Compound  Space group  System  Method  Remark  Result  experiment
monoclinic Zr₂NbCN₂  No. 6  -  PBEsol  -  formation energy -1.07 eV per atom  -
rhombohedral Hg₂Zn₃S₄Se  No. 160  same cell size and shape as Cd₂Zn₃S₄Se  LDA  -  computed smallest direct gap 0.216 eV  -
PtS2  P-3m1  -  PBE+D3(BJ)  -  lowest optical phonon at the zone centre (negative if imaginary) 292.1 cm⁻¹  -
monoclinic Na₃BiCr₂O₆  No. 12  -  r2SCAN  -  largest spin moment on one atom 2.910 μB  -
orthorhombic Mg₂CrSO₈  No. 38  -  LDA  -  computed band gap 2.53 eV  -
tetragonal InTe  No. 140  -  PBEsol  -  formation energy -0.25 eV per atom  formation enthalpy = -0.373 eV/atom (298 K)
orthorhombic TaNbO₅  No. 26  -4.5% [100] uniaxial strain  r2SCAN  -  hole mass (harmonic mean over directions) 1.584 m_e  -
TiSiGe  C2/m  -1.2% biaxial strain in the (001) plane  PBEsol  -  volume 14.6 Å³ per atom  -
berndtite (SnS₂)  No. 164  P = 1.5 GPa  PBE+D3(BJ)  -  lattice constant a 3.648 Å; lattice constant c 5.607 Å; density 4.697 g/cm³; mean distance to the nearest neighbour 2.572 Å; shortest distance from Sn to its first shell of neighbours 2.572 Å; longest distance from Sn to its first shell of neighbours 2.572 Å  SnS2 (2H, P-3m1) at ambient pressure: a = 3.647, c = 5.899 Å; SnS2 (P-3m1) at ambient pressure: density = 4.5 g/cm³ (288 to 298 K)
orthorhombic ordered Si₀.₅Sn₀.₅  No. 69  (010) biaxial strain, ε∥ = -3.6%, ε⊥ = 0  GFN1-xTB (tight binding)  doubtful: it relaxed to a cell whose proportions differ from the given one's by over 8%; without LO-TO splitting  highest zone-center phonon frequency 591 cm⁻¹  -
TaW6  Fmmm  -  PET-OMAD-S (machine-learned potential)  -  bulk modulus 276 GPa  -
rock-salt GeTe  -  biaxially strained by -3% in the (001) plane  AM05  -  density of states within about 0.4 eV of the Fermi level 0.177 states/eV per atom  -
hexagonal ZrNiAl  No. 189  biaxially strained by +2% in the (112̄0) plane  PBE  -  lattice constant a 6.953 Å; lattice constant c 3.600 Å; density 5.964 g/cm³; mean distance to the nearest neighbour 2.586 Å; shortest distance from Al to its first shell of neighbours 2.450 Å; longest distance from Al to its first shell of neighbours 3.079 Å  unstrained ZrNiAl (P-62m): a = 6.915 Å (X-ray diffraction)
cubic CdTe  No. 225  same cell size and shape as SnTe  rev-vdW-DF2  -  elastic constant C44 12.93 GPa; Poisson's ratio (Hill average) 0.246; longitudinal speed of sound in a polycrystal 2.460 km/s; transverse speed of sound in a polycrystal 1.427 km/s; elastic Debye temperature 145.8 K  unstrained CdTe (F-43m): Debye temperature = 158 K; unstrained CdTe (zincblende, F-43m): Poisson's ratio = 0.41, longitudinal speed of sound = 3.4 km/s (300 K), transverse speed of sound = 1.7 km/s (300 K)
orthorhombic Pb₂ZrTiO₆  No. 25  space group Pmm2 prior to optimization  r2SCAN  -  computed band gap 2.69 eV  -
triclinic K₃Mn₂F₉  No. 1  -  r2SCAN  -  net magnetic moment 0.57 μB per atom  -